Calculated properties

Formula  Symmetry  Case  Method  Remark  Maximum zone-center phonon frequency (no LO-TO splitting) [1/cm]  experiment
tetragonal Pt₂Si  -  (001) biaxial strain, ε_∥ = +1%, ε_⊥ = 0  PBEsol  without LO-TO splitting  327  -
tetragonal CSi₃  P4̄m2, #115  -  PET-OMAD-S (machine-learned potential)  without LO-TO splitting  650  -
tetragonal ordered Cd₀.₅Hg₀.₅Se  P4̄m2, #115  (001) biaxial strain, ε_∥ = -4.5%, ε_⊥ = 0  LDA  without LO-TO splitting  227  -
orthorhombic Ta₂CuAl  Pmmm, #47  -  PBE  without LO-TO splitting  339  -
PtS  P42/mmc  +0.5% biaxial strain in the (100) plane  PET-OMAD-S (machine-learned potential)  without LO-TO splitting  456  -
B1 HfN  -  -  LDA  without LO-TO splitting  520  -
trigonal GeSSe  P3m1, #156  -  PET-MAD-S 1.6+D3(BJ) (machine-learned potential)  without LO-TO splitting  362  -
MoSe2  -  sheet, +2% uniaxial strain in its plane, at right angles to a shortest lattice vector  Stillinger-Weber (force field)  without LO-TO splitting  404  -
HfTiSi4  Amm2  -  PET-OMat-S (machine-learned potential)  without LO-TO splitting  434  -
PtInTl  F-43m  on the lattice of PtInAl  PET-OMAD-S (machine-learned potential)  without LO-TO splitting  180  -
tetragonal Sr₂InSbO₆  P4/mmm, #123  -  PBE+D3(BJ)  without LO-TO splitting  712  -
rhombohedral ordered ZnS₀.₅Se₀.₅  R3m, #160  -  PBEsol  without LO-TO splitting  301  -
BaCaTi2O6  Imm2  -  SevenNet-0 (machine-learned potential)  without LO-TO splitting  781  -
Cs2PdI6  Fm-3m  -  r2SCAN  without LO-TO splitting  195  -
monoclinic SrCaCd₄P₄  C2/m, #12  -  PET-OMAD-S (machine-learned potential)  without LO-TO splitting  289  -
Sn3Ge3N8  R3  -  PET-OMat-S (machine-learned potential)  without LO-TO splitting  780  -
tetragonal ordered Hf₀.₅Ti₀.₅O₂  I4̄m2, #119  uniaxial strain ε = +3% along [001]  PBEsol  without LO-TO splitting  691  -
trigonal HfTe₂  P3̄m1, #164  -  LDA  without LO-TO splitting  186  -
tetragonal ordered Sc₀.₅In₀.₅N  P4/mmm, #123  at 6 GPa  PBE  without LO-TO splitting  518  -
tetragonal Ge₂CO₂  I4̄m2, #119  biaxial ε_∥ = -1.6%, (001) plane  PBE+D3(BJ)  without LO-TO splitting  800  -
AlB2-type YB₂  -  (0001) biaxial strain, ε_∥ = +2.4%, ε_⊥ = 0  PET-OMat-S (machine-learned potential)  without LO-TO splitting  552  -
AgNO2  Imm2  -1.2% uniaxial strain along [100]  rVV10  without LO-TO splitting  1234  -
hexagonal NaNbS₂  P6₃/mmc, #194  biaxial ε_∥ = -3%, (101̄0) plane  PET-OMAD-S (machine-learned potential)  without LO-TO splitting  413  -
antifluorite Li2Te  Fm-3m  at 6 GPa  r2SCAN  without LO-TO splitting  370  -
NaBi  P4/mmm  -  PBEsol  without LO-TO splitting  162  -
rhombohedral MgGeN₂  R3m, #160  biaxial ε_∥ = +2%, (0001) plane  LDA  doubtful; without LO-TO splitting  817  -
rock-salt SiC  -  -  r2SCAN+D3(BJ)  without LO-TO splitting  429  SiC (3-layer polytype, F-43m): highest zone-centre phonon 795 cm⁻¹ (Raman)
monoclinic PbGe₃SeSTe₂  Pm, #6  -  PET-OMat-S (machine-learned potential)  without LO-TO splitting  249  -
orthorhombic Mg₂Cd₃Hg₃S₈  P222, #16  -  PET-OMAD-S+D3(BJ) (machine-learned potential)  without LO-TO splitting  375  -
tetragonal ordered AlAs₀.₅Sb₀.₅  P4̄m2, #115  constrained to the Ga₂AsSb lattice  PBEsol  without LO-TO splitting  358  -
TaSbO5  I4mm  -  MACE-MPA-0 (machine-learned potential)  without LO-TO splitting  951  -
tetragonal Au₂PdIn  P4/mmm, #123  biaxial ε_∥ = -1%, (001) plane  PBEsol  without LO-TO splitting  163  -